With PBE0@PBE, we obtain for MoSTe (space group R3m, no. 160) a computed band gap of 1.3 eV.
Calculations on AlGaO3 (space group Cm, no. 8) (+1.5% biaxial strain in the (001) plane) with mBJ yield a computed band gap of 5.2 eV. When AlGaO3 (alloy, R-3c) is measured, the band gap is 6.45 eV (film, XPS energy-loss onset).
With HSE06@PBE, we obtain for powellite (CaMoO4) a computed band gap of 5.3 eV. In the lab, CaMoO4 (I41/a) shows a band gap of 3.87 eV (powder, optical band gap).
With PBEsol, we obtain for CaTiO3 (space group P4mm) a computed band gap of 2.2 eV. As measured, CaTiO3 (Pnma) has a band gap of 3.24 eV (powder, diffuse reflectance).
With GW (G₀W₀@PBE), we obtain for ordered Mg0.5Zn0.5O (space group P3m1, no. 156) (+3.6% biaxial strain in the (0001) plane) a computed band gap of 3.2 eV. Measurements on Mg0.5Zn0.5O (alloy) find a band gap of 4.5 eV (film).
With LDA, we obtain for HLiO (space group P2_1/m, no. 11) a computed band gap of 4.4 eV.
With r2SCAN, we obtain for ordered Zr0.5Ti0.5O2 (space group Cmmm, no. 65) (+0.8% biaxial strain in the (100) plane) a computed band gap of 2.4 eV. Experiment gives unstrained Zr0.5Ti0.5O2 (alloy, Pbcn) a band gap of 3.65 eV (diffuse reflectance at room temperature).
Calculations on WMoS3Se (space group P3m1) (-1.5% biaxial strain in the (0001) plane) with rev-vdW-DF2 yield a computed band gap of 0.9 eV.
Calculations on Mo2Si8TaW (space group Cmm2, no. 35) with r2SCAN+rVV10 yield a computed band gap of 0.0 eV.
Calculations on GeMnO3 (space group R3c, no. 161) with PBEsol+U (remark: not the ground state) yield a computed band gap of 0.7 eV.
With PBEsol, we obtain for CrFeP2 (space group P-3m1, no. 164) a computed band gap of 0.0 eV.
Calculations on InLaPbRh2 (space group I4mm, no. 107) with LDA yield a computed band gap of 0.0 eV.
Calculations on Ti4CN3 (space group Pmmm) (at 6 GPa) with PBEsol yield a computed band gap of 0.0 eV.
With PBE, we obtain for FNTi (space group F-43m, no. 216) (on the lattice of HfNF) a computed band gap of 1.5 eV.
With r2SCAN, we obtain for Cd5S2SeTe2 (space group R3m, no. 160) a computed band gap of 0.4 eV.
With r2SCAN+rVV10, we obtain for PbTiCSn (space group P3m1) a computed band gap of 0.0 eV.
With HSE06@PBE, we obtain for BeLa2Sb2Te (space group P-6m2, no. 187) (at 3 GPa) a computed band gap of 1.0 eV.
With RPBE, we obtain for 24R-CSi (space group R3m, no. 160) (+1.5% uniaxial strain along [11-20]) a computed band gap of 1.6 eV. When unstrained CSi (24-layer polytype, R3m) is measured, the band gap is 2.73 eV (optical).
With PBE, we obtain for LaO3Sc (space group C2/m, no. 12) (at 12 GPa) a computed band gap of 3.7 eV. Measurements on LaO3Sc (Pnma) at ambient pressure find a band gap of 6.0 eV (onset of optical conductivity).
Calculations on PdSi (space group Pnma) (on the lattice of NiSi) with LDA yield a computed band gap of 0.0 eV. When unstrained PdSi (B31, Pnma) is measured, the band gap is 0 eV (a metal, no gap).
With GW (G₀W₀@PBE), we obtain for rock-salt AlN a computed band gap of 6.1 eV. Experimentally, AlN (hexagonal) has a band gap of 6.2 eV (300 K, direct).
Calculations on Ga2Ge2LiMg (space group P3m1, no. 156) (+2.25% shear strain between [0001] and [1-100]) with PBEsol yield a computed band gap of 0.0 eV.
With HSE06@PBE, we obtain for monoclinic AlNbO4 (on the lattice of GaNbO4) a computed band gap of 5.6 eV.
With PBE, we obtain for A-type La2O3 (+2% uniaxial strain along [1-100]) a computed band gap of 3.7 eV. Experimentally, unstrained La2O3 (P-3m1) has a band gap of 6.0 eV (approximate).
Calculations on MgZnSn2O6 (space group R3) with HSE06@PBE yield a computed band gap of 3.8 eV.
With GW (G₀W₀@PBE), we obtain for NaNbO3 (space group R3m, no. 160) (+3.6% biaxial strain in the (11-20) plane) a computed band gap of 4.1 eV. Measurements on NaNbO3 (Pbcm) find an optical gap of 3.5 eV (at an unstated temperature, by electron energy-loss spectroscopy, on a polycrystal).
Calculations on HfO6Sr2Zr (space group P4/mmm, no. 123) with PBE yield a computed band gap of 3.5 eV.
Calculations on ordered AuCl0.5Br0.5 (space group I4_1md, no. 109) (-1.2% biaxial strain in the (001) plane) with PBE+D3(BJ) yield a computed band gap of 2.0 eV.
Calculations on Ag3AsSe3 (space group R3c) (+1.5% biaxial strain in the (0001) plane) with PBEsol (remark: doubtful: the k-points may have missed a band edge, or a crossing of bands) yield a computed band gap of 0.5 eV.
With LDA, we obtain for a two-dimensional crystal of S2W (+2.4% biaxial strain in its plane) a computed band gap of 1.5 eV.
With MS2, we obtain for Mo2SSe2Te (space group P3m1) (+2.25% shear strain between [11-20] and [0001]) a computed band gap of 0.4 eV.
Calculations on As3Bi2Br3Sb2 (space group Cm, no. 8) (-2.4% uniaxial strain along [010]) with LDA yield a computed band gap of 0.0 eV.